First-principles data

| formula | symmetry | functional | magnetic moment [μB/atom] | measured |
|---|---|---|---|---|
| Gd2C | R-3m | r2SCAN | 5.17 | saturation moment per atom 5.2 μB (anti-CdCl2-type layered rhombohedral, single crystal, 2 K, vibrating sample magnetometry) |